Calculated properties

With AM05, we obtain for Ca2 Ni2 Rh1 [Immm] a cell volume per atom of 18.0 Å³ per atom.
With DFT-r2SCAN, we obtain for Nb2 Re3 [C2/m] a density of states within about 0.2 eV of the Fermi energy of 0.709 states/eV per atom.
With PET-OMAD-S (machine-learned potential), we obtain for Pt2 Ta1 [Immm] a ΔHf of -0.76 eV atom⁻¹.
With MACE-MPA-0 (machine-learned potential), we obtain for Cr4 Mg1 [P-1] a cell volume per atom of 13.1 Å³ per atom.
With r2SCANh, we obtain for InGaN2 [P3m1] a theoretical direct band gap of 1.357 eV. In experiments on In0.5Ga0.5N (alloy, wurtzite, P63mc), the band gap is 1.75 eV (film, 295 K, optical absorption).
With AK13, we obtain for ordered Al₀.₂₅Ga₀.₇₅P₀.₅Sb₀.₅ [C2] an effective mass of electrons of 0.21 m0.
Calculations on ordered In₀.₂₅Al₀.₇₅P₀.₇₅Sb₀.₂₅ [Pmm2] (+1.5% (001) biaxial strain) with DFT-HSE06 (remark: without LO-TO splitting) yield a top zone-centre optical mode of 422 1/cm.
Calculations on Al2 B1 P3 [P3m1] (under uniaxial strain of +1% in the [0001] direction) with DFT-r2SCAN yield a lowest Γ-point phonon frequency excluding acoustic modes (imaginary reported as negative) of 102.6 1/cm, an orientation-averaged phonon thermal conductivity at room temperature of 31.55 W m⁻¹ K⁻¹, an in-plane (⊥ c) lattice thermal conductivity at room temperature of 29.92 W m⁻¹ K⁻¹, a κL,c(300 K) of 34.81 W m⁻¹ K⁻¹ and a Tr(κL)/3 at room temperature with zero isotopic mass variance of 31.68 W m⁻¹ K⁻¹.
With DFT-PBEsol, we obtain for Sr2PtSe [R-3m] an incompressibility of 47 GPa.
Calculations on Fe1 Ni4 Pt1 [P2/m] with DFT-PBEsol yield a magnetization M of 0.99 Bohr magnetons per atom.
With DFT-PBEsol, we obtain for Ba2 Bi1 K2 Sb1 [P-4m2] (superlattice period 1 + 1) a cell volume per atom of 45.9 Å³ per atom.
With DFT-HSE06, we obtain for Bi1 O8 Sb3 [C2] (biaxially strained by +3% in the (001) plane, cell otherwise fixed) a theoretical direct band gap of 3.532 eV.
Calculations on Cs4BeAs2 [R-3m] with SG4 (remark: without LO-TO splitting) yield a top zone-centre optical mode of 769 1/cm.
With SCAN, we obtain for Ca4 Mg1 Te5 [R-3m] a theoretical bandgap energy of 1.96 eV.
With DFT (LDA), we obtain for Ba2ZrPdO6 [Fm-3m] a cell volume per atom of 13.1 Å³ per atom.
With DFT-HSE06, we obtain for ordered Sc₁.₅Ga₀.₅YN₃ [P-6m2] a theoretical direct band gap of 2.367 eV.
With PET-OMAD-S (machine-learned potential), we obtain for Rb₂AgInCl₆ double perovskite [Fm-3m] a cell volume per atom of 27.4 Å³ per atom.
With DFT-HSE06, we obtain for Zr3Sn [Pm-3m] a theoretical bandgap energy of 0.00 eV. Experiment gives Zr3Sn (A15, Pm-3n) a band gap of 0 eV (a metal, no gap).
With PET-OMat-S (machine-learned potential), we obtain for Ba3P2 [P-3m1] a cell volume per atom of 36.5 Å³ per atom.
Calculations on Ir1 Pb1 V1 [F-43m] with PET-OMat-S (machine-learned potential) yield a ΔHf of 0.13 eV atom⁻¹.
Calculations on Se6 Sn2 Ti1 [C2/m] with rVV10 yield an incompressibility of 37 GPa.
With DFT (LDA), we obtain for MgLaNS [P4/mmm] (remark: without LO-TO splitting) a top zone-centre optical mode of 305 1/cm.
With DFT-HSE06, we obtain for CsKCd2SPo2 [Cm] (+3.6% biaxial strain in the (001) plane) a longest S–X distance (X = first-shell neighbor) of 2.542 Å and a strain perpendicular to the (001) plane of -3.238 %.
Calculations on HgCu4 [I4/m] (+2% uniaxial strain along [110], other dimensions held) with DFT-r2SCAN yield a lowest Γ-point phonon frequency excluding acoustic modes (imaginary reported as negative) of 97.37 1/cm.